Computed values

[r²SCAN] Ga7N2P2As3 in R3m, rhombohedral: volume = 19 A^3/atom
[r²SCAN] Rh2PtInB in P4/mmm, tetragonal: enthalpy of formation = -0.4 eV per atom
[r²SCAN] BaMg2O3 in Immm, at 4 GPa (remark: without LO-TO splitting): top zone-centre optical mode = 554 cm⁻¹
[GGA-PBEsol] MgSc2Se2Te2 in P1: Debye temperature (elastic) = 136.3 K
[optB88-vdW] LuSc3S4F4 in I4mm, tetragonal (remark: doubtful: it includes the strain energy of another functional's geometry): E_mix (ref. ScSF and LuSF, both P4/nmm) = 8.970 meV per atom
[HSE06] Zn2GaPN4 in I-4, tetragonal, (001) plane strained biaxially by +3%: lattice parameter a = 4.613 Å, c-axis lattice parameter = 8.180 Å, calculated density = 5.484 g/cc, average nearest-neighbor distance = 1.800 Å, shortest Ga–neighbor distance in the first coordination shell = 1.940 Å, longest Ga bond length in the first coordination shell = 1.940 Å
[PET-MAD-S 1.6+D3(BJ) (machine-learned potential)] antifluorite sodium sulphide in Fm-3m, cubic: volume = 22 A^3/atom; vs observed: volume 23.39 Å³/atom (diffraction)
[HSE06] Sc6Ga2C in Fm-3m, cubic (remark: doubtful: the average over energy may be far from the value at the Fermi level itself, and can even change the other way): N(E) within ~0.2 eV of E_F = 0.641 states/eV per atom